{"compound": "rhombohedral PbSrF2I2", "space_group": "R-3m, #166", "method": "GGA-PBEsol", "formation energy from the elements [eV per atom]": -2.23}
{"compound": "orthorhombic SnWO5", "space_group": "Pmn21, #31", "method": "PET-OMat-S (machine-learned potential)", "remark": "doubtful", "softest optical mode frequency at q = 0 (negative if unstable) [cm⁻¹]": -28.34}
{"compound": "MgHgSeTe", "space_group": "P3m1", "method": "r²SCAN", "c33 [GPa]": 67.86, "c44 [GPa]": 11.87, "isotropic Poisson ratio (VRH)": 0.347, "vL (polycrystal) [km s⁻¹]": 3.269, "vt (polycrystal) [km s⁻¹]": 1.583, "Debye temperature (elastic) [K]": 168.6}
{"compound": "PbNbAsO6", "space_group": "P312", "method": "GGA-PBE", "length of lattice vector a [Å]": 5.212, "cell parameter along the c axis [Å]": 5.416, "density ρ [g cm⁻³]": 6.138, "mean distance to the closest neighbouring atom [Å]": 1.970}
{"compound": "rhombohedral CsKPtCl3Br3", "space_group": "R3m, #160", "method": "r²SCAN", "c33 [GPa]": 25.77, "c44 [GPa]": 6.33}
{"compound": "cubic gold", "space_group": "Fm-3m, #225", "system": "+4.5% (001) biaxial strain", "method": "GGA-PBE", "V/N [Å^3/atom]": 18.1, "expt.": "unstrained Au (Fm-3m): volume = 16.96 Å³/atom (diffraction)"}
{"compound": "CuAu-type InGaP2", "method": "GGA-PBE", "c33 [GPa]": 104.6, "c44 [GPa]": 50.15, "isotropic Poisson ratio (VRH)": 0.255, "empirically predicted hardness HV [GPa]": 5.912, "vL (polycrystal) [km s⁻¹]": 5.232, "vt (polycrystal) [km s⁻¹]": 3.001}
{"compound": "tetragonal niobium monophosphide", "space_group": "I41md, #109", "system": "+1.6% uniaxial strain parallel to [110]", "method": "GGA-PBEsol", "elastic strain energy [meV per atom]": 4.708, "uniaxial stress (tension positive) [GPa]": 6.227}
{"compound": "orthorhombic Rb2Cu3S4", "space_group": "Fmmm, #69", "method": "GGA-PBEsol", "formation energy from the elements [eV per atom]": -0.49}
{"compound": "tetragonal Sr2BiNbO6", "space_group": "P4/mmm, #123", "method": "r²SCAN", "formation energy from the elements [eV per atom]": -2.46}
{"compound": "monoclinic CsRbBi2F8", "space_group": "P2/m, #10", "method": "GGA-PBEsol", "formation energy from the elements [eV per atom]": -2.56}
{"compound": "WMo2ReS8", "space_group": "Cm", "system": "-1.5% uniaxial strain along [010]", "method": "GFN1-xTB (tight binding)", "remark": "doubtful: it relaxed to a cell whose proportions differ from the given one's by over 8%", "V/N [Å^3/atom]": 17.3}
{"compound": "trigonal InGa2Sb3", "space_group": "P3m1, #156", "method": "GGA-PBE", "softest optical mode frequency at q = 0 (negative if unstable) [cm⁻¹]": 33.93}
{"compound": "tetragonal BaAl2ZrO6", "space_group": "P4/mmm, #123", "method": "HSE06@PBE", "calculated bandgap energy [eV]": 3.60}
{"compound": "CsCl-type caesium bromide", "space_group": "Pm-3m, #221", "method": "GGA-PBEsol", "isotropic Poisson ratio (VRH)": 0.250, "vL (polycrystal) [km s⁻¹]": 2.484, "vt (polycrystal) [km s⁻¹]": 1.434, "Debye temperature (elastic) [K]": 140.8, "expt.": "Poisson's ratio = 0.266 (CsCl structure, polycrystal, 298 K, Voigt-Reuss-Hill average of single-crystal constants, from single-crystal elastic constants), longitudinal speed of sound = 2.491 km/s (CsCl type, single crystal, 286 K, Hill average of single-crystal constants, ultrasonic pulse), transverse speed of sound = 1.413 km/s (CsCl type, single crystal, 286 K, Hill average of single-crystal constants, ultrasonic pulse), Debye temperature = 123 K (CsCl structure, 298 K, from Debye-Waller factors, X-ray/neutron diffraction or Mossbauer)"}
{"compound": "In4GaAl2P7", "space_group": "R3m", "system": "-3% uniaxial strain along [0001]", "method": "GFN1-xTB (tight binding)", "elastic strain energy [meV per atom]": 6.696, "uniaxial stress (tension positive) [GPa]": -2.913}